Calculated properties

| formula | symmetry | case | lab value | theory | remark | result |
|---|---|---|---|---|---|---|
| Sc8P2As2Bi3Sb | C2/m | - | - | PBEsol | - | Sc4PAsBi2–Sc4PAsSb2 mixing energy (Imma endmembers as reference) -6.494 meV atom⁻¹ |
| MgHfZr6 | P4/mmm | - | - | r2SCAN | - | length of lattice vector a 4.508 Å; c-axis length 9.009 Å |
| (100)-oriented Ag2LaSi2 surface | I4/mmm | film 6.4 angstroms in thickness | - | LDA | - | E_vac − E_F 4.20 eV |
| (100)-oriented Ga2IrRuSr surface | I-4m2 | film 12.7 angstroms in thickness | - | PET-OMat-S (machine-learned potential) | - | γ_surf 1.27 J m⁻² |
| (010)-oriented AlB2GaP4 surface | Cm | film 7.0 angstroms in thickness | - | optB88-vdW | - | EA 4.83 eV |
| (101)-oriented Ag3Cu surface | P4/nmm | film 8.4 angstroms in thickness | - | r2SCAN+SOC | doubtful: it includes the strain energy of another functional's geometry | γ_surf 1.18 J m⁻² |
| anatase titanium dioxide | - | - | volume = 11.36 Å³/atom (diffraction) | r2SCAN | - | atomic volume 11.5 A^3/atom |
| dicobalt nitride | P-31m | - | Co2N (Pnnm): volume = 9.52 Å³/atom (diffraction) | PET-OMat-S (machine-learned potential) | - | atomic volume 9.0 A^3/atom |